{"compound": "InSbSe3", "space_group": "P3m1", "method": "N12-SX", "theoretical band gap [eV]": 0.87, "experimental value": "InSbSe3 (Pnma): band gap = 0.92 eV (optical measurement)"}
{"compound": "K2PbCd2Te4", "space_group": "C2/m", "system": "uniaxial [100] strain of -2%", "method": "HSE06", "theoretical band gap [eV]": 1.82}
{"compound": "WN (tungsten mononitride)", "space_group": "P63/mmc", "method": "HSE06", "theoretical band gap [eV]": 0.00}
{"compound": "Zn5SnS5Se", "space_group": "Pm", "method": "HSE06", "theoretical band gap [eV]": 1.81}